{"formula": "MgZnO₂", "sg": "#51", "case": "aluminum incorporated on the zinc sublattice (AlZn), biaxial strain: +2%, strain plane: (100) ({0001} in the hexagonal basis), Al doping level: 12.5%", "xc": "PBE+D3(BJ)", "a-axis lattice constant [Å]": 4.238, "b [Å]": 3.559, "c [Å]": 6.126, "mean dopant-site bond length (CN = 5) [Å]": 1.901, "relative change in mean atomic volume [%]": -0.102}
{"formula": "Mg₄Zn₂CdO₇", "sg": "#12", "xc": "GGA-PBE", "average volume per atom [Å^3/atom]": 10}
{"formula": "AlGa₃N₄", "sg": "#8", "xc": "GGA-PBEsol", "a-axis lattice constant [Å]": 11.65, "b [Å]": 3.164, "c [Å]": 5.477, "calculated density [g/cm3]": 5.445, "mean nearest-neighbour distance [Å]": 1.920, "average nearest-neighbor distance around Al (CN = 4) [Å]": 1.903}
{"formula": "K₂As₂SnS₆", "sg": "#147", "case": "neutral potassium vacancy (VK), 33-atom cell, chemical potentials of the pure elements", "xc": "LDA", "remark": "doubtful: it includes the strain energy of another functional's geometry", "formation energy E_f [eV]": 3.5}
{"formula": "YInScAlO₆", "sg": "#146", "xc": "r²SCAN", "mixing energy relative to Y₂ScAlO₆ and In₂ScAlO₆ in the R3 structure [meV/atom]": 10.58}
{"formula": "BaNi2As2", "sg": "C2/m", "case": "(001) surface, 3.9 Å film", "observed": "bulk BaNi2As2 (C2/m): band gap = 0 eV (a metal, no gap)", "xc": "r²SCAN", "calculated band gap [eV]": 0.0}
{"formula": "Bi₂Sb₂Se₃Te₃", "sg": "#8", "case": "nanosheet, layer count 1", "xc": "HSE06@PBE", "calculated band gap [eV]": 1.2}
{"formula": "InGa2As2Sb", "sg": "P3m1", "case": "(11-20) surface, 8.5 Å film", "xc": "LDA", "calculated band gap [eV]": 0.8}